formula & space group & system & theory & remark & result & experiment \\
\hline
ordered Cd$_{0.75}$Hg$_{0.25}$Se & Pmc2$_{1}$ & neutral Hg on the Cd site (site 1 of 2), 32-atom cell, chemical potentials of the pure elements & MACE-MPA-0 (machine-learned potential) & - & ΔE$_{f}$ 0.9 eV & - \\
Eu$_{2}$PBr(10-10) surface & R-3m & 6.1-Å-thick slab & r2SCAN & doubtful: it includes the strain energy of another functional's geometry & surface energy σ 0.8 J/m² & - \\
Ga$_{6}$N$_{5}$P & R3 & - & TASK & - & onset energy of strong light absorption (abs. coeff. 10/μm) 4.303 eV; optical reflectivity at a wavelength of 589 nm 18.33 %; optical constant n at 589 nm 2.498; 589 nm extinction coefficient 0.003; optical constant n at 193 nm 2.720; 193 nm extinction coefficient 1.277 & - \\
MoCoGe & Pnma & - & PBEsol & - & elastic-constant Debye temperature T$_{D}$ 430.9 K & - \\
Pd$_{6}$CuGa & P4/mmm & - & rev-vdW-DF2 & - & DOS near E$_{F}$ (about ±0.4 eV) 0.902 states/eV per atom & - \\
HfTeSe$_{4}$ & P2/m & - & HSE06+D3(BJ) & - & calculated energy gap 1.2 eV & - \\
Ti$_{6}$Ga$_{2}$P & P-62m & Mn dopant on a Ti site (12-fold site), 1-in-18 replacement & PBEsol & - & DOS near E$_{F}$ (about ±0.4 eV) 0.827 states/eV per atom & - \\
SrMg$_{4}$AgZn$_{2}$ & R-3m & In dopant on an Ag site, 1-in-4 replacement & r2SCAN & - & ΔE$_{sub}$ 0.2 eV & - \\
Y$_{5}$Bi$_{4}$S & I4/m & - & PET-OMat-S (machine-learned potential) & - & E$_{form}$ -1.1 eV per atom & - \\
Hf6Zr2Mn & P-62m & Ta substituting for Zr, 1 in 6 & HSE06 & doubtful: it includes the strain energy of another functional's geometry & ΔE$_{sub}$ 0.2 eV & - \\
Nb2Cr3Co & R-3m & neutral Co-on-Nb antisite, 24-atom cell, from the pure elements & PET-OMat-S (machine-learned potential) & - & ΔE$_{f}$ 0.9 eV & - \\
Pd$_{4}$Te(110) surface & P-42$_{1}$c & 3.8-Å-thick slab & HISS & - & DOS near E$_{F}$ (about ±0.2 eV) 0.425 states/eV per atom & - \\
La2Rh4GaSn3 & C222 & Bi substituting for Sn (4-fold site), 1 in 9 & r2SCAN+SOC & doubtful: it includes the strain energy of another functional's geometry & ΔE$_{sub}$ 0.6 eV & - \\
alpha-Nb$_{2}$C(010) surface & Pnma & 6.1-Å-thick slab & r2SCAN & - & average nearest-neighbor distance ⟨d$_{NN}$⟩ 2.107 angstrom; extent of the slab's atomic coordinates along the surface normal 4.636 angstrom; shortest interatomic distance 2.053 angstrom & - \\
Pt$_{2}$Pd$_{2}$Ni$_{5}$ & C2/m & - & optPBE-vdW & - & DOS near E$_{F}$ (about ±0.2 eV) 1.576 states/eV per atom; spin polarisation near the Fermi level -65.27 %; largest local magnetic moment (spin contribution) 0.754 μ_B & - \\
RuSn2 & I4/mcm & - & AM05 & - & DOS near E$_{F}$ (about ±0.4 eV) 0.659 states/eV per atom & - \\
Ag3As2O8 & P-1 & - & PBEsol & - & DOS near E$_{F}$ (about ±0.4 eV) 0.325 states/eV per atom & - \\
HfPtZn & P-62m & - & PBEsol & - & stiffness matrix element C33 176.5 GPa; stiffness matrix element C44 78.34 GPa; Poisson's ratio (Voigt–Reuss–Hill average) 0.352 & - \\
HoNiBi(110) surface & F-43m & 4.5-Å-thick slab & r2SCAN & - & largest local magnetic moment (spin contribution) 3.856 μ_B & - \\
ZrNiSi & P63mc & - & PBEsol & without LO-TO splitting & ω$_{max}$(Γ) 362 cm-1 & - \\
PbSnS2 & P-3m1 & (10-10) surface, 4.7 Å film & PBEsol & - & surface energy σ 0.3 J/m² & - \\
Ba$_{2}$Mg$_{2}$BiAsH$_{2}$ & P2$_{1}$/m & - & r2SCAN & - & E$_{form}$ -0.9 eV per atom & - \\
NbMo$_{3}$C$_{2}$N$_{2}$ & P-6m2 & neutral C-site vacancy, 32-site supercell & PBEsol & - & DOS near E$_{F}$ (about ±0.4 eV) 0.346 states/eV per atom & - \\
CrTi$_{3}$C$_{3}$N & Cm & - & HISS & - & largest local magnetic moment (spin contribution) 2.438 μ_B & - \\
ordered In$_{0.25}$Al$_{0.75}$As$_{0.75}$P$_{0.25}$ & Pm & - & PBEsol & - & speed of sound (shear waves, polycrystal) 3.052 km/s; elastic-constant Debye temperature T$_{D}$ 353.6 K & - \\
VCo$_{3}$ & R-3m & - & r2SCAN & - & volume 11 A^3/atom & VCo3 (P6/mmm): volume 11.21 Å³/atom (diffraction) \\
MoIr$_{2}$Co(100) surface & I4/mmm & 7.6-Å-thick slab & PBEsol & - & net spin moment 0.2 μB/atom & - \\
IrNi & R-3m & Cu dopant on a Ni site, 1-in-16 replacement & mBEEF & doubtful: it includes the strain energy of another functional's geometry & ΔE$_{sub}$ 0.3 eV & - \\
Ca$_{3}$Zn & Cmcm & neutral Ca-site vacancy (6-fold site), in the calcium-rich limit, using a cell of 24 atoms & HSE06 & doubtful: it includes the strain energy of another functional's geometry & ΔE$_{f}$ 1.3 eV & - \\
Zr6Fe7 & R-3m & - & EAM (force field) & without LO-TO splitting & ω$_{max}$(Γ) 331 cm-1 & - \\
ordered Mg$_{0.5}$Zn$_{0.5}$S$_{0.625}$Se$_{0.375}$ & P3m1 & neutral Zn-site vacancy (site 1 of 4), 48-atom cell, chemical potentials of the pure elements & HSE06 & doubtful: it includes the strain energy of another functional's geometry & ΔE$_{f}$ 5.2 eV & - \\
YFeCo$_{3}$B & P6/mmm & C dopant on a B site, 1-in-6 replacement & r2SCAN+rVV10 & doubtful: it includes the strain energy of another functional's geometry & ΔE$_{sub}$ 0.9 eV & - \\